Simulation summary

SrPd<sub>3</sub>Si<sub>5</sub> (strontium palladium silicide) (space group Pmmn, orthorhombic); DFT-r2SCAN; enthalpy of formation: -0.43 eV atom⁻¹
La<sub>10</sub>ThCoNiSb<sub>11</sub> (space group P1, triclinic); DFT-r2SCAN; enthalpy of formation: -1.32 eV atom⁻¹
GaTiTaO6 (space group P-421m); r2SCANh; enthalpy of formation: -2.89 eV atom⁻¹
KV3O8 (space group P21/m); r2SCAN+rVV10; enthalpy of formation: -2.56 eV atom⁻¹
BiGa4Mo4Sb3Se20 (space group P1), no spin; r2SCAN+rVV10; enthalpy of formation: -0.55 eV atom⁻¹
BiCuNi<sub>2</sub>O<sub>6</sub> (bismuth copper nickel oxide) (space group R3, rhombohedral); r2SCAN+U+rVV10; enthalpy of formation: -1.01 eV atom⁻¹
CaMgCoSnS4 (space group P21/m); DFT-r2SCAN; enthalpy of formation: -1.19 eV atom⁻¹
NiCuAuSe (space group Immm); r2SCAN+rVV10; enthalpy of formation: -0.11 eV atom⁻¹
zinc-blende FeAs (space group F-43m, cubic); DFT-r2SCAN; enthalpy of formation: 0.21 eV atom⁻¹; vs measured: FeAs (westerveldite, Pnma): formation enthalpy = -0.2255 eV/atom (298.15 K)
Na<sub>2</sub>Li<sub>4</sub>Mg<sub>2</sub>O<sub>5</sub> (sodium lithium magnesium oxide) (space group P4<sub>2</sub>/mnm, tetragonal); r2SCAN+U; enthalpy of formation: -2.08 eV atom⁻¹
FeB<sub>2</sub> (iron boride) (space group R-3m, rhombohedral); DFT-r2SCAN; enthalpy of formation: -0.10 eV atom⁻¹
intermetallic LaVAl<sub>2</sub> (space group P-1, triclinic); DFT-r2SCAN; enthalpy of formation: -0.34 eV atom⁻¹
MgSiO2(TeO3) (space group R-3); r2SCAN+rVV10; enthalpy of formation: -2.34 eV atom⁻¹
tetradymite-type Sb<sub>2</sub>Te<sub>2</sub>S; rVV10; enthalpy of formation: -0.19 eV atom⁻¹
intermetallic ScTiPt<sub>2</sub> (space group P4/mmm, tetragonal); DFT-r2SCAN; enthalpy of formation: -1.08 eV atom⁻¹
Nb3P4 (space group Cm); r2SCAN+rVV10; enthalpy of formation: -0.96 eV atom⁻¹
AlMoO3(PO4) (space group P21/c); r2SCAN+rVV10; enthalpy of formation: -2.52 eV atom⁻¹
InRhTiO<sub>5</sub> (indium rhodium titanium oxide) (space group P-1, triclinic); DFT-r2SCAN; enthalpy of formation: -2.06 eV atom⁻¹
CaVC (calcium vanadium carbide) (space group P-1, triclinic); DFT-r2SCAN; enthalpy of formation: -0.34 eV atom⁻¹
TiTaF<sub>7</sub> (titanium tantalum fluoride) (space group Imma, orthorhombic); r2SCAN+U+rVV10; enthalpy of formation: -3.40 eV atom⁻¹
Cu2MnTiO6 (space group P2/m); r2SCAN+U; enthalpy of formation: -1.83 eV atom⁻¹
Be<sub>2</sub>SnF<sub>8</sub> (beryllium tin fluoride) (space group Pbam, orthorhombic); DFT-r2SCAN; enthalpy of formation: -3.10 eV atom⁻¹
KCuTe (potassium copper telluride) (space group P6<sub>3</sub>/mmc, hexagonal); optB86b-vdW; enthalpy of formation: -0.60 eV atom⁻¹
Cu<sub>2</sub>PO<sub>4</sub> (space group C2/c, monoclinic); r2SCAN+rVV10; enthalpy of formation: -1.58 eV atom⁻¹
FrWCl7 (space group P1); DFT-r2SCAN; enthalpy of formation: -1.26 eV atom⁻¹
spinel ZnFe<sub>2</sub>O<sub>4</sub>; r2SCAN+U; enthalpy of formation: -1.71 eV atom⁻¹; vs measured: formation enthalpy = -1188 kJ/mol, or -1.759 eV/atom (298.15 K, assessed experimental thermochemistry)
YHfSnN<sub>3</sub> (yttrium hafnium tin nitride) (space group Pnma, orthorhombic); r2SCAN+rVV10; enthalpy of formation: -1.31 eV atom⁻¹
Fe<sub>2</sub>CoSi (iron cobalt silicide) (space group Cmcm, orthorhombic); DFT-PBEsol; enthalpy of formation: -0.31 eV atom⁻¹
InTiF<sub>4</sub> (indium titanium fluoride) (space group C2/c, monoclinic); r2SCAN+U; enthalpy of formation: -3.08 eV atom⁻¹
Ca<sub>2</sub>LaTi<sub>2</sub>N<sub>5</sub> (calcium lanthanum titanium nitride) (space group I4/mmm, tetragonal); DFT-r2SCAN; enthalpy of formation: -1.61 eV atom⁻¹
La4O5 (space group P-3m1); r2SCAN+rVV10; enthalpy of formation: -3.42 eV atom⁻¹
SiTeO<sub>5</sub> (space group Pnma, orthorhombic); r2SCAN+rVV10; enthalpy of formation: -1.85 eV atom⁻¹